First-principles data

formula & space group & case & functional & remark & result & experiment \\
\hline
RbLiCaTe$_2$ & I$\bar{4}$m2 & - & PET-OMAD-S (machine-learned potential) & - & bulk modulus 14 GPa & - \\
GeSi6C & R3m & +2.4% uniaxial strain along [1-100], other dimensions held & r2SCAN+SOC & - & computed electronic band gap 0.00 eV & - \\
Sr2ZrFeO6 & Fm-3m & - & r²SCAN & without LO-TO splitting & highest Γ-point phonon frequency 799 1/cm & - \\
Ba2Tl2O5 & Ima2 & -2.4% biaxial strain in the (001) plane & PET-MAD-S 1.6 (machine-learned potential) & - & elastic strain energy 9.223 meV/atom; mean in-plane stress (negative in compression) -3.445 GPa & - \\
chalcopyrite AgInS2 & I-42d & - & GW (G0W0@r2SCAN) & - & computed lowest direct band-gap energy E$_{dir}$ 1.377 eV & band gap = 1.87 eV (300 K) \\
Ti$_3$Nb & Cmcm & - & PBEsol & - & N(E) within ~0.2 eV of E$_F$ 1.301 states/eV per atom & - \\
Ta$_2$Al$_5$Co & Cmmm & - & PBEsol & not the ground state & formation energy per atom -0.17 eV atom⁻¹ & - \\
MgTiCu4 & Cmmm & on the lattice of MgTiAu4 & PBEsol & without LO-TO splitting & highest Γ-point phonon frequency 218 1/cm & - \\